Computed values

Formula	Symmetry	Case	Theory	Remark	ω_max(Γ) [cm⁻¹]	experiment
L21 AlCu2Hf	-	-	DFT-PBEsol	without LO-TO splitting	263	-
rock-salt TiB	Fm-3m	-	DFT-PBEsol	without LO-TO splitting	538	-
B2 AuLu	Pm-3m	-	DFT-PBEsol	without LO-TO splitting	90	-
ordered Sn0.375Si0.625	P-4m2	-	DFT (LDA)	without LO-TO splitting	429	-
dipotassium hexafluoronickelate (K2NiF6)	Fm-3m	-	DFT-PBEsol	without LO-TO splitting	643	highest zone-centre phonon 658 cm⁻¹ (nu3 Ni-F stretch)
AlB2-type yttrium diboride	-	-	DFT-r2SCAN	without LO-TO splitting	613	-
Pt2CuAg	P4/mmm	-	DFT-r2SCAN	without LO-TO splitting	205	-
TaWRuC	P-6m2	-	DFT-PBEsol	without LO-TO splitting	693	-
löllingite-type ruthenium diarsenide	-	under 6 GPa	DFT-PBEsol	without LO-TO splitting	320	-
ordered Ga0.5Al0.5Sb	P-4m2	under 6 GPa	DFT-PBEsol	without LO-TO splitting	359	-
MoHfN2	P-6m2	-	DFT-r2SCAN	without LO-TO splitting	488	-
Cu2BaS2	I4/mmm	under biaxial strain of +2% in the (001) plane	DFT-PBEsol	without LO-TO splitting	293	-
rock-salt ZrC	Fm-3m	+3% biaxial strain in the (001) plane	DFT-PBEsol	without LO-TO splitting	480	unstrained ZrC (Fm-3m): zone-centre TO phonon 434 cm⁻¹ (zone-centre optical mode, TO and LO not distinguished)
zinc-blende GaP	F-43m	-	DFT-PBEsol	without LO-TO splitting	357	highest zone-centre phonon 367 cm⁻¹ (zinc blende, Raman spectroscopy)
SnPdAu2	P-6m2	-	MACE-MPA-0 (machine-learned potential)	without LO-TO splitting	151	-
hcp elemental ruthenium	P63/mmc	-	GFN1-xTB (tight binding)	without LO-TO splitting	200	-
YScAl2N4	P4mm	-	DFT-PBEsol	without LO-TO splitting	802	-
ordered Hf0.25Zr0.75N	P4/mmm	-	DFT-r2SCAN	without LO-TO splitting	509	-
vanadium(II) selenide (VSe)	P63/mmc	-	SevenNet-l3i5 (machine-learned potential)	not the ground state; without LO-TO splitting	183	-
rock-salt SnAs	Fm-3m	at 1.5 GPa	DFT-r2SCAN	without LO-TO splitting	91	-
Ru2NbAl	P4/mmm	-	DFT-PBEsol	without LO-TO splitting	372	-
Al2PN	P-4m2	-	PET-OMAD-S (machine-learned potential)	without LO-TO splitting	533	-
α-Zr	P63/mmc	at 2 GPa	EAM (force field)	without LO-TO splitting	183	-
ZrW3Al2C2	P3m1	-	DFT-r2SCAN	without LO-TO splitting	659	-